Ir6Sn5B2 (P-62m): calculated and measured properties

Volume
- lab: 16.18 Å³/atom (diffraction)
- calculated, r²SCAN+rVV10: 16.35 Å³/atom
- calculated, DFT (PBE): 16.91 Å³/atom
- calculated, DFT-LDA: 16.04 Å³/atom
- calculated, DFT (r2SCAN): 16.5 Å³/atom